First-principles data

Calculations on Ga₅N₃P₂ (R3m, #160) with PBEsol yield a V/N of 14.6 Å³/atom.

Calculations on Ag₈In₃ intermetallic (C2/m, #12) with r2SCAN yield a V/N of 18.5 Å³/atom.

Calculations on MnFeZn4 (Immm) with PET-OMat-S (machine-learned potential) yield a V/N of 13.8 Å³/atom.

Calculations on KInP₂S₇ (C2, #5) with HSE06 yield a V/N of 26.5 Å³/atom. When KInP2S7 (C2) is measured, the volume is 24.74 Å³/atom (diffraction).